Compound & Space group & Case & Functional & Remark & ω$_{max}$(Γ) [cm^-1] & experiment \\
\hline
rock salt calcia & - & under biaxial strain of -1% in the (110) plane & BLYP+D3 & without LO-TO splitting & 307 & unstrained CaO (Fm-3m): highest zone-centre phonon 295 cm⁻¹ (infrared dielectric response) \\
Mg3Au2In & P4/mmm & - & MACE-MPA-0 (machine-learned potential) & without LO-TO splitting & 244 & - \\
KCsH$_2$I$_4$ & I422 & at 1.5 GPa & DFT (LDA) & without LO-TO splitting & 1076 & - \\
AuSrSb & P6$_3$/mmc & - & N12 & without LO-TO splitting & 144 & - \\
CdLiNaO$_2$ & C2/m & under biaxial strain of +1.5% in the (001) plane & DFT-PBEsol & without LO-TO splitting & 538 & - \\
NiInCu2 & I-4m2 & on the lattice of NiAgCu2 & DFT-PBEsol & without LO-TO splitting & 261 & - \\
Ga3Al2P2Sb3 & R3m & - & DFT-PBEsol & without LO-TO splitting & 372 & - \\
La$_4$Ba$_3$O$_9$ & R$\bar{3}$ & - & DFT-PBEsol & without LO-TO splitting & 630 & - \\
AuLi$_2$NaI$_4$ & I$\bar{4}$2m & - & DFT-PBEsol & without LO-TO splitting & 289 & - \\
NOCl & P21/c & at 4 GPa & PET-MAD-S 1.6+D3(BJ) (machine-learned potential) & without LO-TO splitting & 2044 & - \\
AlWV & I4mm & - & DFT-PBEsol & without LO-TO splitting & 366 & - \\
SnLaMg & P6$_3$/mmc & - & DFT-PBEsol & without LO-TO splitting & 259 & - \\